Calculated properties

formula	symmetry	case	functional	remark	result	experiment
wulfenite (PbMoO₄)	I4₁/a	-	PBEsol, harmonic, on the crystal relaxed again in that	without LO-TO splitting	maximum zone-center phonon frequency (no LO-TO splitting) 867 1/cm	highest zone-centre phonon = 866 cm⁻¹ (powder, Raman)
Ba₅Nb₄O₁₅	P-3m1	-	BEEF-vdW	-	average volume per atom 14.9 Å3/atom	volume = 14.28 Å³/atom (298 K, diffraction)
Cs₂AgBiBr₆	Fm-3m	-	r2SCAN	-	average volume per atom 36.5 Å3/atom	-
AlOCl	Pmmn	-	revTPSS	it relaxed far from the starting structure	average volume per atom 18.2 Å3/atom	volume = 16.71 Å³/atom (diffraction)
In₆S₇	P2₁/m	on the r2SCAN structure	an optimally tuned hybrid with spin-orbit coupling	-	calculated minimum direct band gap 1.14 eV	band gap = 0.75 eV (intrinsic dark conductivity)
NbSe₃	P2₁/m	-	revTPSS	-	average volume per atom 21.9 Å3/atom	volume = 21.24 Å³/atom (diffraction)
LiYF₄	I4₁/a	-	rVV10	-	bulk modulus B 85 GPa	bulk modulus = 81 GPa
BaY₂ZnO₅	Pnma	-	r2SCAN	of the electrons alone, at long wavelengths	optical refractive index 2.05; Δn 0.0208	-
PtAs2	Pa-3	-	HSE06+D3	-	lattice constant a 5.905 Å	a = 5.968 Å (pyrite, 298 K, X-ray diffraction)
C16 Zr₂Ni	I4/mcm	-	rev-vdW-DF2	-	net magnetic moment μ 0.00 μ_B/atom	-
IrSe₂	Pnma	-	HSE06	-	lattice constant a 20.953 Å; b-axis lattice constant 3.748 Å; c 5.941 Å	a = 20.94, b = 3.74, c = 5.93 Å (diffraction, on the paper's own axes)
monoclinic Cu2GeS3	Cc	-	HSEsol	-	average volume per atom 18.0 Å3/atom	-
o-Fe₇C₃	Pnma	-	HSE06	it relaxed far from the starting structure; perhaps far from converged in the k-mesh	isotropic modulus of rigidity 71.6 GPa; tensile modulus (isotropic) 184 GPa; polycrystalline Poisson's ratio ν 0.288; C11 161 GPa; C12 86.7 GPa; C13 115 GPa	-
1T-ZrS₂	P-3m1	on the r2SCAN+rVV10 structure	r2SCANh	-	calculated minimum direct band gap 2.39 eV	-
wurtzite BeO	P63mc	on the r2SCAN structure	r2SCAN0	-	calculated band gap 10.89 eV	band gap = 10.6 eV
α-P₄S₃	-	-	r2SCAN0	-	calculated band gap 4.50 eV	-
wurtzite ZnO	-	-	LDA	the highest of several in any direction	LO(Γ) frequency 559 1/cm	zone-centre LO phonon = 590 cm⁻¹ (wurtzite, single crystal, 298 K, E1, Raman scattering)
K₂EuGeSe₅	P2₁/c	-	PBE+D3	-	formation energy -1.07 eV per atom	-
CsSmGeSe₄	P2₁2₁2₁	-	vdW-DF3-opt2	-	lattice constant a 6.697 Å; b-axis lattice constant 7.071 Å; c 18.218 Å	a = 6.707, b = 7.067, c = 18.334 Å (298 K, diffraction, on the paper's own axes)
Cr₂N	P-31m	-	PET-OMat (a learned potential that was trained on PBE), at its own relaxed structure and not DFT's	-	average volume per atom 9.6 Å3/atom	volume = 9.97 Å³/atom (diffraction)
Rb₂In₂(Te₄O₁₀)(TeO₃)₂	P-1	-	HSEsol	-	lattice constant a 5.758 Å; b-axis lattice constant 7.561 Å; c 11.063 Å; α 78.78 deg; beta 89.59 deg; lattice angle γ 72.16 deg	-
Li2BeF4	R-3	-	PET-OMATPES (a learned potential that was trained on r2SCAN), at its own relaxed structure and not DFT's	-	formation energy -3.35 eV per atom	formation enthalpy = -2272.7 kJ/mol (hexagonal, 298 K)
FeO	Fm-3m	-	optB88-vdW	-	average volume per atom 9.7 Å3/atom	volume = 10.12 Å³/atom (298 K, diffraction)
hexagonal Laves phase LaOs₂	-	-	PBE+D3	-	formation energy -0.04 eV per atom	-
GdPd	Cmcm	-	B3LYP	-	average volume per atom 24.0 Å3/atom	volume = 22.41 Å³/atom (diffraction)
defect pyrochlore AgSbO₃	-	-	MS2	-	average volume per atom 13.7 Å3/atom	volume = 13.44 Å³/atom (298 K, diffraction)
TbVO₄	I4₁/amd	-	HSE06	-	average volume per atom 13.4 Å3/atom	volume = 13.58 Å³/atom (diffraction)
BaLa₂In₂S₇	Pbam	-	PBE	-	formation energy -1.55 eV per atom	-
Pt	Fm-3m	-	PBE+D3	-	average volume per atom 15.2 Å3/atom	volume = 15.09 Å³/atom (diffraction)
YAuGe	P6₃mc	-	r2SCANh	-	formation energy -0.94 eV per atom	-
double perovskite Cs₂NaFeCl₆	-	-	r2SCANh	-	average volume per atom 27.8 Å3/atom	volume = 27.64 Å³/atom (300 K, diffraction)
LuCoC₂	Amm2	-	BLYP	-	formation energy -0.31 eV per atom	-